DFT (PBEsol) predicts that Pb<sub>3</sub>SeTe<sub>2</sub> [P-6m2] has a bulk elastic modulus of 46 GPa.
r2SCAN meta-GGA gives C40 Si<sub>2</sub>V [P6<sub>2</sub>22] a bulk elastic modulus of 189 GPa. When it is measured, the bulk modulus is 167.2 GPa (single crystal, Hill average of measured single-crystal elastic constants).
MACE-MPA-0 (machine-learned potential) gives CNNbTi [P4/mmm] a bulk elastic modulus of 295 GPa.
PET-MAD-S 1.6 (machine-learned potential) gives Ga2CS [R-3m] a bulk elastic modulus of 148 GPa.
PET-OMat-S (machine-learned potential) gives Cd<sub>3</sub>MgS<sub>3</sub>Se [R3m] a bulk elastic modulus of 51 GPa.
DFT-LDA gives Cd<sub>3</sub>S<sub>2</sub>Te [P3m1] a bulk elastic modulus of 65 GPa.
SevenNet-0 (machine-learned potential) gives Li<sub>2</sub>NbSe<sub>6</sub>Ta [R3] a bulk elastic modulus of 13 GPa.
DFT (PBE) gives B2 AlRu a bulk elastic modulus of 205 GPa. In the lab, AlRu (Pm-3m) shows a bulk modulus of 208 GPa.
SevenNet-0 (machine-learned potential) gives AuCr2GaO4 [C2/m] (remark: not the ground state) a bulk elastic modulus of 113 GPa.
PET-OMAD-S+D3(BJ) (machine-learned potential) predicts that AsGa<sub>2</sub>P [P3m1] (with the lattice vectors of In<sub>2</sub>PAs) has a bulk elastic modulus of 23 GPa.
MACE-MPA-0 (machine-learned potential) predicts that B<sub>8</sub>FeMn [P2/m] has a bulk elastic modulus of 241 GPa.
PET-OMat-S (machine-learned potential) gives N<sub>3</sub>Ru<sub>2</sub>Zr [P-3m1] a bulk elastic modulus of 290 GPa.
MACE-MPA-0 (machine-learned potential) gives Ir2GeSi2 [I4/mmm] a bulk elastic modulus of 166 GPa.
SevenNet-l3i5 (machine-learned potential) predicts that fcc Au has a bulk elastic modulus of 139 GPa. As measured, Au (Fm-3m) has a bulk modulus of 173 GPa (fcc, 293 K, adiabatic, from elastic moduli).
PET-OMat-S (machine-learned potential) predicts that SnSiC2 [P3m1] has a bulk elastic modulus of 157 GPa.
optB88-vdW predicts that BiNa [P4/mmm] has a bulk elastic modulus of 29 GPa.
DFT-LDA gives rock-salt SrTe [Fm-3m] a bulk elastic modulus of 39 GPa. Experimentally, SrTe (Fm-3m) has a bulk modulus of 40 GPa (powder, high-pressure X-ray diffraction).
PET-OMat-S (machine-learned potential) gives Al<sub>3</sub>Co<sub>12</sub>Zn [P4/mmm] a bulk elastic modulus of 173 GPa.
PET-OMAD-S (machine-learned potential) gives SiGe11 [P3m1] a bulk elastic modulus of 68 GPa.
PET-OMat-S (machine-learned potential) gives In6PAs2Sb3 [P3m1] a bulk elastic modulus of 42 GPa.
SevenNet-0 (machine-learned potential) gives Mo<sub>2</sub>N<sub>3</sub>W [C2/m] a bulk elastic modulus of 364 GPa.
SevenNet-l3i5 (machine-learned potential) predicts that In₂GaAlO₆ [No. 146] has a bulk elastic modulus of 162 GPa.
DFT (PBEsol) gives wurtzite SZn [P6<sub>3</sub>mc] a bulk elastic modulus of 78 GPa. Experimentally, SZn (P63mc) has a bulk modulus of 76 GPa (single crystal).
DFT (PBEsol) gives delta-NTa a bulk elastic modulus of 360 GPa. When NTa (phase not stated) is measured, the bulk modulus is 288 GPa.